Computed values

Crystal  Symmetry  System  Method  Result  lab value
hexagonal-diamond Ge  -  -  DFT-PBE  lattice constant a 4.065 Å; lattice constant c 6.696 Å; density 5.033 g/cm³; mean distance to the nearest neighbour 2.493 Å; shortest distance from Ge to another atom 2.493 Å  Ge (Fd-3m): density 5.36 g/cm³ (298 K); Ge (P63/mmc): a = 3.986, c = 6.577 Å (nanostructure, synchrotron X-ray diffraction)
NiFe4  Fmmm  -  DFT-PBEsol  lattice constant a 2.836 Å; lattice constant b 3.904 Å; lattice constant c 19.57 Å; density 8.647 g/cm³; mean distance to the nearest neighbour 2.409 Å; shortest distance from Ni to its first shell of neighbours 2.407 Å  -
NbRuBa2O6  P4/mmm  -  DFT-PBEsol  lattice constant a 4.050 Å; lattice constant c 8.010 Å; density 7.137 g/cm³; mean distance to the nearest neighbour 2.152 Å; shortest distance from O to its first shell of neighbours 1.960 Å; longest distance from O to its first shell of neighbours 2.045 Å  -
VLi8O6  R-3  +1.5% equibiaxial strain in (0001)  DFT-PBEsol  lattice constant a 5.392 Å; lattice constant c 14.65 Å; density 2.734 g/cm³; mean distance to the nearest neighbour 1.926 Å; shortest distance from Li to its first shell of neighbours 1.891 Å; longest distance from Li to its first shell of neighbours 2.470 Å  -
InGe2TaTe8  Cm  +0.75% uniaxial strain parallel to [010]  PBE+D3(BJ)  lattice constant a 15.26 Å; lattice constant b 3.947 Å; lattice constant c 11.29 Å; density 7.154 g/cm³; mean distance to the nearest neighbour 2.756 Å; shortest distance from In to its first shell of neighbours 2.826 Å  -
NbHf3O8  Amm2  -1% uniaxial strain parallel to [010]  DFT-PBEsol  lattice constant a 3.570 Å; lattice constant b 7.020 Å; lattice constant c 10.19 Å; density 9.834 g/cm³; mean distance to the nearest neighbour 2.046 Å; shortest distance from Hf to its first shell of neighbours 2.039 Å  -
Al4CuRu  Cmmm  -0.5% equibiaxial strain in (100)  DFT (r2SCAN)  lattice constant a 4.423 Å; lattice constant b 8.426 Å; lattice constant c 4.441 Å; density 5.469 g/cm³; mean distance to the nearest neighbour 2.576 Å; shortest distance from Al to its first shell of neighbours 2.563 Å  -
Ni3PdGe4  Pm  -  DFT-PBEsol  lattice constant a 5.425 Å; lattice constant b 3.473 Å; lattice constant c 5.872 Å; density 8.600 g/cm³; mean distance to the nearest neighbour 2.363 Å; β of the conventional cell 90.24 °  -